DFT results

formula	space group	system	theory	remark	theoretical Eg [eV]	experiment
Ni3PdPt4Pb4	I4mm	-1.5% biaxial strain in the (100) plane	TM	-	0.0	-
TaAs (tantalum arsenide)	I41md, no. 109	uniaxial strain ∥ [100]: -1%	r2SCAN+D3(BJ)-ATM	-	0.0	-
BeSnPAs	I212121	-	HSE12s	-	1.2	-
MgCu2TiO4	I-4, no. 82	-	HSEsol	-	1.9	-
B7N3P3As	Imm2	-	M06	-	2.2	-
MnFe3	Pmma, no. 51	uniaxial strain ∥ [100]: +1.5%	r2SCAN	-	0.0	-
TiNb4	C2/m, no. 12	uniaxial strain ∥ [100]: +1.6%, transverse dimensions constant	HSE06	-	0.0	-
YCd4	Pmma, no. 51	-	v2-sregTM	-	0.0	-
Rh3ReAs4	Pm, no. 6	(001) biaxial strain, ε = +1%	PBEsol	-	0.0	-
SrNiCuSi	P63mc, no. 186	uniaxial strain ∥ [11-20]: +1.6%	r2SCAN+rVV10	-	0.0	-
Hf2SnO	Fdd2	at 4 GPa	MS-PBEl	-	0.0	-
AsF3 (arsenic trifluoride)	Ama2, no. 40	-	GW (G0W0 from r2SCAN)	-	9.1	-
Mn2Ti3GaS8	R-3m, no. 166	-	r2SCAN	not the ground state	0.0	-
CoPd4In3	P2/m, no. 10	+1.6% biaxial strain in (001), no Poisson relaxation	HSE12	-	0.0	-
MnFePtCo	Imm2, no. 44	uniaxial strain ∥ [100]: -2.4%	HSE06	doubtful: it relaxed to a cell whose proportions differ from the given one's by over 8%	0.0	-
Cd4Sb2Se	I4/mmm, no. 139	same cell size and shape as Cd4Sb2S	HSE06	-	0.0	-
MgV2P2O10	C2/m	+1% uniaxial strain along [010]	HSE06	-	3.7	-
Li2YAsO4	P2/m, no. 10	-	SCAN+rVV10	-	1.7	-
La3TaS7	Cmcm, no. 63	+3% biaxial strain in (001), no Poisson relaxation	HSE06	-	2.0	-
In5GaAs6	P3m1	on the lattice of In5GaP6	r2SCAN	-	0.4	-
HfMoW2O10	Cm, no. 8	-	PBEsol	-	0.0	-
Sr4PdAu3	Pmm2, no. 25	uniaxial strain ∥ [001]: +1.5%	r2SCAN	-	0.0	-
N (nitrogen)	Immm, no. 71	-	DD-r2SCANH	-	14.9	N2 (Pa-3): optical gap = 8.5 eV (film, 6 K, VUV absorption)
Al4SiO4	Cmc21	-	HSE06	-	3.8	-
Mg2Pb5S5Se2	Cm, no. 8	uniaxial strain ∥ [010]: -2%	WC	-	0.4	-
Pb3MgS4	P4/mmm, no. 123	-	HSE06	-	0.8	-
V4PbC2As	P-6m2, no. 187	-	r2SCAN+rVV10	-	0.0	-
Ca2MoO5	C2, no. 5	(001) biaxial strain, ε = -1.5%	HSE06	-	4.6	-
Pb3GeO8	P2	-1.5% biaxial strain in the (001) plane	LAK	-	0.0	-
RbAg3I6	Cmmm, no. 65	under 6 GPa	LDA	-	0.0	-
C7H8N4Te	P21, no. 4	-	r2SCAN+D3(BJ)	-	1.7	-
InFeRh4Al2	P4/mmm, no. 123	-	N12	not the ground state	0.0	-